Simulation summary

We ran DFT-PBE on ordered Sr0.5Ca0.5Hf0.5Zr0.5O3 (space group I-4, No. 82) and found that its mass per unit volume is 6.002 g/cc, its ⟨d_NN⟩ is 2.177 angstrom, its length of lattice vector a is 5.729 angstrom, its c lattice constant is 8.318 angstrom, its average nearest-neighbor distance around Hf (CN = 6) is 2.081 angstrom and its average nearest-neighbor distance around Zr (CN = 6) is 2.101 angstrom. We ran DFT-PBEsol on Ga2Al2BiAs3 (space group Fmm2, No. 42) and found that its mass per unit volume is 5.222 g/cc, its ⟨d_NN⟩ is 2.495 angstrom, its length of lattice vector a is 8.268 angstrom, its b-axis lattice constant is 8.277 angstrom, its c lattice constant is 11.66 angstrom and its average nearest-neighbor distance around Bi (CN = 4) is 2.679 angstrom. We ran DFT-PBEsol on HfZr2C3 (space group Immm, No. 71) and found that its mass per unit volume is 8.746 g/cc, its ⟨d_NN⟩ is 2.318 angstrom, its length of lattice vector a is 3.289 angstrom, its b-axis lattice constant is 4.648 angstrom, its c lattice constant is 9.862 angstrom and its average nearest-neighbor distance around Zr (CN = 6) is 2.329 angstrom. We ran DFT-r2SCAN on iron(III) tantalate (space group Cmcm, No. 63) and found that its mass per unit volume is 6.407 g/cc, its ⟨d_NN⟩ is 1.869 angstrom, its length of lattice vector a is 5.813 angstrom, its b-axis lattice constant is 8.670 angstrom, its c lattice constant is 6.187 angstrom and its average nearest-neighbor distance around Ta (CN = 4) is 1.862 angstrom. We ran DFT-PBEsol on ordered ZrSi1.5Ge0.5 (space group Pm, No. 6) and found that its mass per unit volume is 5.630 g/cc, its ⟨d_NN⟩ is 2.580 angstrom, its average nearest-neighbor distance around Ge (CN = 6) is 2.686 angstrom and its average nearest-neighbor distance around Si (CN = 6) is 2.638 angstrom. We ran DFT-PBEsol on Sr2TiZrO6 (space group P4/mmm) and found that its mass per unit volume is 5.255 g/cc, its ⟨d_NN⟩ is 2.142 angstrom, its length of lattice vector a is 5.664 angstrom, its c lattice constant is 4.041 angstrom and its average nearest-neighbor distance around Sr (CN = 12) is 2.841 angstrom. When ordered CsCd0.5Hg0.5Br3 (space group P-3m1, No. 164) is calculated with DFT-PBEsol, the mass per unit volume is 5.148 g/cc, the ⟨d_NN⟩ is 2.983 angstrom, the length of lattice vector a is 7.632 angstrom, the c lattice constant is 6.767 angstrom, the average nearest-neighbor distance around Cd (CN = 6) is 2.769 angstrom and the average nearest-neighbor distance around Hg (CN = 6) is 2.811 angstrom. When thallium gallium telluride (space group I4/mcm, No. 140) is calculated with DFT-PBE, the mass per unit volume is 6.793 g/cc, the ⟨d_NN⟩ is 2.881 angstrom, the length of lattice vector a is 8.642 angstrom, the c lattice constant is 6.930 angstrom and the average nearest-neighbor distance around Ga (CN = 4) is 2.687 angstrom. As measured, it has a = 8.43, c = 6.858 Å (TlSe type, 298 K, X-ray powder diffraction). We ran DFT-PBE on GaScAlBN4 (space group Aem2, No. 39) and found that its mass per unit volume is 4.224 g/cc, its ⟨d_NN⟩ is 1.754 angstrom, its length of lattice vector a is 6.462 angstrom, its b-axis lattice constant is 6.466 angstrom, its c lattice constant is 7.845 angstrom and its average nearest-neighbor distance around Al (CN = 4) is 1.911 angstrom. We ran DFT-PBEsol on Sn3CSi8 (space group Cm, No. 8) and found that its mass per unit volume is 3.904 g/cc, its ⟨d_NN⟩ is 2.223 angstrom, its length of lattice vector a is 6.746 angstrom, its b-axis lattice constant is 11.71 angstrom, its c lattice constant is 6.751 angstrom and its angle between the a and c axes of the conventional cell is 109.0 °. When Zr2VW3Si3 (space group Amm2, No. 38) is calculated with DFT-r2SCAN, the mass per unit volume is 10.10 g/cc, the ⟨d_NN⟩ is 2.569 angstrom, the length of lattice vector a is 3.380 angstrom, the b-axis lattice constant is 12.05 angstrom, the c lattice constant is 7.014 angstrom and the average nearest-neighbor distance around Zr (CN = 11) is 2.888 angstrom. We ran PBE+D3(BJ) on CrMoO6 (space group Pm) and found that its mass per unit volume is 3.420 g/cc, its ⟨d_NN⟩ is 1.671 angstrom, its b-axis lattice constant is 6.169 angstrom, its angle between the a and c axes of the conventional cell is 113.7 °, its average nearest-neighbor distance around Cr (CN = 4) is 1.668 angstrom and its average nearest-neighbor distance around Mo (CN = 4) is 1.797 angstrom. We ran DFT-PBE on ordered MgGe0.5Sn0.25Si0.25N2 (space group P1, No. 1) and found that its mass per unit volume is 4.242 g/cc, its ⟨d_NN⟩ is 1.904 angstrom, its length of lattice vector a is 5.233 angstrom, its b-axis lattice constant is 5.590 angstrom, its c lattice constant is 6.709 angstrom and its average nearest-neighbor distance around Si (CN = 4) is 1.783 angstrom. We ran DFT-PBE on normal spinel magnesium orthostannate and found that its mass per unit volume is 4.721 g/cc, its ⟨d_NN⟩ is 2.025 angstrom, its length of lattice vector a is 8.666 angstrom and its average nearest-neighbor distance around Sn (CN = 4) is 1.995 angstrom. When Mg2SnO4 (Fd-3m) is measured, the density is 4.864 g/cm³ (spinel, X-ray density) and a = 8.6 Å (H1_1 (spinel type), diffraction). We ran DFT-PBEsol on MgIn2As (space group Cm, No. 8) and found that its mass per unit volume is 5.700 g/cc, its ⟨d_NN⟩ is 2.750 angstrom and its average nearest-neighbor distance around As (CN = 7) is 2.833 angstrom. When ordered Sn0.125Ge0.875Se0.625Te0.125S0.25 (space group Pm, No. 6) is calculated with rev-vdW-DF2, the mass per unit volume is 5.269 g/cc, the ⟨d_NN⟩ is 2.558 angstrom, the length of lattice vector a is 8.777 angstrom, the b-axis lattice constant is 3.920 angstrom, the c lattice constant is 11.91 angstrom and the angle between the a and c axes of the conventional cell is 111.0 °. When CuNi3 (space group Pm-3m, No. 221) is calculated with DFT-PBE, the mass per unit volume is 8.944 g/cc, the ⟨d_NN⟩ is 2.506 angstrom, the length of lattice vector a is 3.543 angstrom, the average nearest-neighbor distance around Ni (CN = 12) is 2.506 angstrom and the average nearest-neighbor distance around Cu (CN = 12) is 2.506 angstrom. When Rb2N2O3SeS2 (space group Pm, No. 6) is calculated with DFT-PBEsol, the mass per unit volume is 2.848 g/cc, the ⟨d_NN⟩ is 1.764 angstrom, the length of lattice vector a is 5.599 angstrom, the b-axis lattice constant is 6.178 angstrom, the c lattice constant is 6.632 angstrom and the angle between the a and c axes of the conventional cell is 97.58 °. We ran DFT-PBEsol on SnPbSi3Ge5 (space group P1, No. 1) and found that its mass per unit volume is 5.301 g/cc, its ⟨d_NN⟩ is 2.455 angstrom, its length of lattice vector a is 5.798 angstrom, its b-axis lattice constant is 7.066 angstrom, its c lattice constant is 7.102 angstrom and its average nearest-neighbor distance around Sn (CN = 4) is 2.631 angstrom. We ran DFT-PBEsol on InGaAl3B3N8 (space group Pm, No. 6) and found that its mass per unit volume is 4.606 g/cc, its ⟨d_NN⟩ is 1.715 angstrom, its length of lattice vector a is 5.262 angstrom, its b-axis lattice constant is 2.934 angstrom, its c lattice constant is 9.573 angstrom and its angle between the a and c axes of the conventional cell is 90.29 °. We ran DFT-PBEsol on Sr3Zn6As2PSb3 (space group P31m) and found that its mass per unit volume is 5.584 g/cc, its ⟨d_NN⟩ is 2.665 angstrom, its length of lattice vector a is 7.469 angstrom, its c lattice constant is 7.395 angstrom, its average nearest-neighbor distance around As (CN = 4) is 2.601 angstrom and its average nearest-neighbor distance around P (CN = 4) is 2.503 angstrom. When MnP-type platinum monogermanide is calculated with DFT-PBE, the mass per unit volume is 13.20 g/cc, the ⟨d_NN⟩ is 2.512 angstrom, the length of lattice vector a is 5.830 angstrom, the b-axis lattice constant is 3.735 angstrom, the c lattice constant is 6.189 angstrom and the average nearest-neighbor distance around Ge (CN = 8) is 2.727 angstrom. As measured, PtGe (Pnma) has a = 5.719, b = 3.697, c = 6.084 Å (diffraction, on the paper's own axes). We ran DFT-PBEsol on ordered Mg0.5Zn0.5Al2O4 (space group F-43m, No. 216) and found that its mass per unit volume is 4.038 g/cc, its ⟨d_NN⟩ is 1.928 angstrom, its length of lattice vector a is 8.121 angstrom, its average nearest-neighbor distance around Zn (CN = 4) is 1.951 angstrom and its average nearest-neighbor distance around Mg (CN = 4) is 1.947 angstrom. We ran DFT-PBE on LaCeB4C4 (space group P4/m, No. 83) and found that its mass per unit volume is 5.471 g/cc, its ⟨d_NN⟩ is 1.787 angstrom, its length of lattice vector a is 5.390 angstrom, its c lattice constant is 3.869 angstrom, its average nearest-neighbor distance around Ce (CN = 16) is 2.814 angstrom and its average nearest-neighbor distance around La (CN = 16) is 2.832 angstrom. When SnSeS (space group Imma, No. 74) is calculated with DFT-PBE, the mass per unit volume is 4.835 g/cc, the ⟨d_NN⟩ is 2.656 angstrom, the length of lattice vector a is 7.539 angstrom, the b-axis lattice constant is 7.788 angstrom, the c lattice constant is 10.75 angstrom and the average nearest-neighbor distance around S (CN = 3) is 2.619 angstrom. We ran rev-vdW-DF2 on WTeS (space group Cm, No. 8) and found that its mass per unit volume is 8.596 g/cc, its ⟨d_NN⟩ is 2.520 angstrom, its length of lattice vector a is 5.771 angstrom, its b-axis lattice constant is 9.972 angstrom, its c lattice constant is 7.049 angstrom and its angle between the a and c axes of the conventional cell is 101.1 °. We ran DFT-r2SCAN on ordered In0.4Ga0.2Al0.4As0.2Sb0.8 (space group C2, No. 5) and found that its mass per unit volume is 5.051 g/cc, its ⟨d_NN⟩ is 2.654 angstrom, its length of lattice vector a is 6.227 angstrom, its b-axis lattice constant is 30.99 angstrom, its c lattice constant is 6.236 angstrom and its angle between the a and c axes of the conventional cell is 90.14 °. We ran DFT-PBE on LaYNb2O8 (space group P2) and found that its mass per unit volume is 5.663 g/cc, its ⟨d_NN⟩ is 1.991 angstrom, its length of lattice vector a is 5.220 angstrom, its b-axis lattice constant is 5.630 angstrom, its c lattice constant is 5.433 angstrom and its angle between the a and c axes of the conventional cell is 95.97 °. We ran DFT-PBE on Cs6BiSb (space group P4/mmm) and found that its mass per unit volume is 4.463 g/cc, its ⟨d_NN⟩ is 4.076 angstrom, its average nearest-neighbor distance around Sb (CN = 8) is 4.068 angstrom and its average nearest-neighbor distance around Bi (CN = 8) is 4.102 angstrom. When In4YGaAl6N12 (space group P1) is calculated with DFT-PBEsol, the mass per unit volume is 5.203 g/cc, the ⟨d_NN⟩ is 1.948 angstrom, the length of lattice vector a is 6.323 angstrom, the b-axis lattice constant is 6.594 angstrom, the c lattice constant is 8.434 angstrom and the average nearest-neighbor distance around Ga (CN = 4) is 1.979 angstrom. When Si3C2Sn (space group Cm) is calculated with DFT-r2SCAN, the mass per unit volume is 3.920 g/cc, the ⟨d_NN⟩ is 1.968 angstrom, the length of lattice vector a is 17.95 angstrom, the b-axis lattice constant is 3.541 angstrom, the c lattice constant is 6.315 angstrom and the angle between the a and c axes of the conventional cell is 106.6 °. When MgSc3Ag4 (space group Im-3m) is calculated with DFT-PBE, the mass per unit volume is 6.137 g/cc, the ⟨d_NN⟩ is 2.961 angstrom, the length of lattice vector a is 6.837 angstrom, the average nearest-neighbor distance around Sc (CN = 8) is 2.961 angstrom and the average nearest-neighbor distance around Mg (CN = 8) is 2.961 angstrom.